| crystal | space group | system | measured | functional | remark | result |
|---|---|---|---|---|---|---|
| Ta2W2Mo | I4mm | Nb substituting for Ta (next to 4 Mo, 5 Ta and 5 W), under +3% of biaxial strain in the (001) plane, 10% Nb | - | LDA | - | density of states within about 0.4 eV of the Fermi energy 0.585 states/eV per atom |
| NbMoTa2S8 | Pmmm, No. 47 | - | - | PBE | - | density of states within about 0.4 eV of the Fermi energy 0.560 states/eV per atom; spin polarization P close to the Fermi level 2.62 %; maximum site-projected spin moment 0.517 μB |
| In5P2As3 | R3m | (11-20) surface, 4.3 Å film | In5P2As3 (alloy, F-43m): band gap = 0.79 eV (film, 77 K, photoluminescence) | PBE | - | calculated VBM–CBM gap 1.64 eV |
| Cs4Pb2SnGeI12 | Pm, No. 6 | - | - | LDA | - | ΔE_f -1.27 eV atom⁻¹ |
| Zr3CN2 | Immm, No. 71 | - | - | PBE | - | average distance from C to its 6 nearest neighbors 2.307 Å |
| RuCuAl4 | R-3m, No. 166 | neutral V_Ru, pure-element reservoirs, 24-atom supercell | - | rev-vdW-DF2 | doubtful: it includes the strain energy of another functional's geometry | formation enthalpy 1.58 eV |
| Sc4Pd3PtSb4 | P-43m, No. 215 | - | - | HSE06 | - | calculated VBM–CBM gap 0.39 eV |
| Si3C | P-4m2, No. 115 | - | - | PBE | - | density of states within about 0.4 eV of the Fermi energy 0.128 states/eV per atom |
| ordered Ta0.5Nb0.5N | P-6m2, No. 187 | (11-20) facet, slab thickness = 6.0 Å | - | PET-OMat-S (machine-learned potential) | - | surface energy σ 2.18 J/m^2 |
| TaSn2S5Se | - | neutral V_Sn in a sheet, 36-atom host supercell | - | PBE | - | density of states within about 0.4 eV of the Fermi energy 0.142 states/eV per atom |
| arsenolamprite (arsenic) | - | isolated sheet, number of layers: 3 | - | PBE+D3(BJ) | - | cleavage energy E_cl 0.67 J/m^2 |
| Sr4Bi3 | I-43d | neutral Sr vacancy, 28-atom cell, Bi-rich | - | PBE | - | formation enthalpy 1.39 eV |
| WC-type NbN | P-6m2 | (11-20) surface, 4.4 Å film | NbN (phase not stated): work function = 3.92 eV | r2SCAN | - | E_vac − E_F 3.82 eV |
| InGaAl2O6 | R3, No. 146 | neutral In_Ga, pure-element reservoirs, 40-atom supercell | - | r2SCAN+rVV10 | doubtful: it includes the strain energy of another functional's geometry | formation enthalpy 0.66 eV |
| YAlO3 (yttrium orthoaluminate) | R-3c, No. 167 | - | YAlO3 (perovskite, Pnma): formation enthalpy = -1813.4 kJ/mol (298 K) | PBE | doubtful: it includes the strain energy of another functional's geometry | ΔE_f -3.30 eV atom⁻¹ |
| TaVCN | Cm, No. 8 | - | - | PBE | - | density of states within about 0.4 eV of the Fermi energy 0.619 states/eV per atom; energy relative to the composition-weighted average of TaVN2 and TaVC2 in their Pmm2 forms -15.40 meV atom⁻¹ |